Simulation summary

Calculations on delafossite CuInO$_{2}$ (under uniaxial strain of -1.5% in the [1$\bar{1}$00] direction) with SevenNet-l3i5+D3(BJ) (machine-learned potential) yield an average volume per atom of 13.8 Å3/atom. Measurements on unstrained CuInO2 (R-3m) find a volume of 13.60 Å³/atom (diffraction).

Calculations on BeMg4Te5 (space group I-4) with PET-MAD-S 1.6 (machine-learned potential) yield an average volume per atom of 31.2 Å3/atom.

With LDA, we obtain for MgIn2SnO6 (space group P-3m1) (remark: doubtful: it relaxed to a cell whose proportions differ from the given one's by over 8%) an average volume per atom of 12.6 Å3/atom.

Calculations on iron bismuth fluoride (FeBi$_{2}$F$_{8}$) (space group C2/m, monoclinic) (+0.5% equibiaxial strain in (001)) with PET-OMat-S (machine-learned potential) yield an average volume per atom of 15.3 Å3/atom.

With MACE-MPA-0 (machine-learned potential), we obtain for cesium tantalum niobium nitride (Cs$_{4}$TaNb$_{3}$N$_{8}$) (space group P$\bar{4}$, tetragonal) an average volume per atom of 21.7 Å3/atom.

Calculations on gold indium sulfide (AuInS$_{2}$) (space group Pna2$_{1}$, orthorhombic) with r2SCAN yield an average volume per atom of 24.9 Å3/atom.

With PBEsol, we obtain for Ag3Au3In2 (space group C2) (+2% biaxial strain in the (001) plane) an average volume per atom of 18.0 Å3/atom.

With MACE-MPA-0 (machine-learned potential), we obtain for Cr2Al (space group I4/mcm) an average volume per atom of 13.5 Å3/atom.

With HSE06, we obtain for hafnium titanium chromium nitride (HfTi$_{2}$Cr$_{2}$N$_{5}$) (space group R$\bar{3}$m, rhombohedral) (remark: not the ground state) an average volume per atom of 9.6 Å3/atom.

Calculations on the Ce-Fe-Al compound CeFe₂Al₃ (space group P6/mmm) with SevenNet-0 (machine-learned potential) (remark: not the ground state) yield an average volume per atom of 16.3 Å3/atom.

With HSE06, we obtain for intermetallic CoNi$_{4}$Cu$_{4}$In$_{3}$ (space group P3m1, trigonal) (under an applied pressure of 3 GPa) (remark: doubtful) an average volume per atom of 13.3 Å3/atom.

Calculations on lead tin oxide (PbSnO$_{3}$) (space group R$\bar{3}$c, rhombohedral) (under an applied pressure of 6 GPa) with r2SCAN yield an average volume per atom of 13.1 Å3/atom. Measurements on PbSnO3 (Fd-3m) at ambient pressure find a volume of 15.39 Å³/atom (diffraction).

With PBEsol, we obtain for hafnium titanium chromium silicide (Hf$_{3}$TiCr$_{2}$Si$_{4}$) (space group Amm2, orthorhombic) (under uniaxial strain of -1% in the [100] direction) an average volume per atom of 15.1 Å3/atom.

With LDA, we obtain for cobalt chloride (CoCl$_{3}$) (space group R$\bar{3}$, rhombohedral) an average volume per atom of 18.5 Å3/atom.

Calculations on Sr2Ge3Se8 (space group C2/m) with r2SCAN yield an average volume per atom of 27.1 Å3/atom.

Calculations on tantalum tungsten niobium sulfide (TaWNb$_{2}$S$_{8}$) (space group P3m1, trigonal) with r²SCAN+D3(BJ) yield an average volume per atom of 19.1 Å3/atom.

Calculations on intermetallic FeCo$_{3}$Au$_{3}$ (space group Cm, monoclinic) (under uniaxial strain of +1.5% in the [100] direction) with PBEsol yield an average volume per atom of 13.6 Å3/atom.

Calculations on thoreaulite (Ta$_{2}$SnO$_{6}$) (under uniaxial strain of -1% in the [010] direction) with r2SCAN yield an average volume per atom of 12.9 Å3/atom. Measurements on unstrained Ta2SnO6 (Cc) find a volume of 12.85 Å³/atom (diffraction).

With rVV10, we obtain for GeH$_{3}$Cl (space group Cmc2$_{1}$, orthorhombic) (under an applied pressure of 1 GPa) an average volume per atom of 14.4 Å3/atom.

Calculations on HfGeN2O (space group I4mm) with PBEsol yield an average volume per atom of 15.3 Å3/atom.

With r²SCAN+rVV10, we obtain for MoMn2Ga (space group Fm-3m) (remark: doubtful) an average volume per atom of 14.2 Å3/atom.

Calculations on intermetallic Ni$_{3}$AuSn$_{2}$ (space group P6$_{3}$/mmc, hexagonal) with MACE-MPA-0 (machine-learned potential) yield an average volume per atom of 17.0 Å3/atom.

Calculations on BaLaZnNbO$_{6}$ (space group P1, triclinic) (under uniaxial strain of -1% in the [001] direction) with PBEsol yield an average volume per atom of 13.0 Å3/atom.

Calculations on intermetallic HfTi$_{2}$Ga$_{4}$ (space group Immm, orthorhombic) with SevenNet-0 (machine-learned potential) (remark: doubtful: it relaxed to a cell whose proportions differ from the given one's by over 8%) yield an average volume per atom of 17.1 Å3/atom.